{"compound": "LaSb2O4Cl", "space_group": "P4/mmm", "method": "SevenNet-l3i5 (machine-learned potential)", "cell volume per atom [Å³ per atom]": 17.0}
{"compound": "ilmenite ZnSnO3", "method": "DD-RSH-CAM", "calculated direct gap E_g,dir [eV]": 4.483, "experiment": "optical gap 3.7 eV (at an unstated temperature, by optical absorption)"}
{"compound": "Mg3Cu4Al", "space_group": "I4/mmm", "method": "GGA-PBEsol", "cell volume per atom [Å³ per atom]": 14.4}
{"compound": "NbMo2Se4Te2", "space_group": "P-6m2", "system": "-0.8% uniaxial strain along [11-20]", "method": "r2SCAN+D3(BJ)", "DOS near E_F (about ±0.2 eV) [states/eV per atom]": 0.242, "spin polarisation of the electronic states near the Fermi level [%]": -1.73, "max. atomic spin moment m_s [Bohr magnetons]": 0.367, "strain energy [meV/atom]": 0.473, "applied uniaxial stress (σ > 0 for tension) [GPa]": -0.767}
{"compound": "Ta6W", "space_group": "R-3", "method": "GGA-PBEsol", "cell volume per atom [Å³ per atom]": 17.4}
{"compound": "Ag3I2ClBr6", "space_group": "C2/m", "method": "GGA-PBEsol", "ΔH_f [eV per atom]": -0.32}
{"compound": "Mg2AlVO6", "space_group": "R3", "method": "GGA-PBEsol", "remark": "doubtful", "electron effective mass m* [m_e]": 1.95}
{"compound": "MoMnSe4", "space_group": "C2/m", "method": "DFT-LDA", "DOS near E_F (about ±0.2 eV) [states/eV per atom]": 0.689, "spin polarisation of the electronic states near the Fermi level [%]": 5.54, "max. atomic spin moment m_s [Bohr magnetons]": 2.432}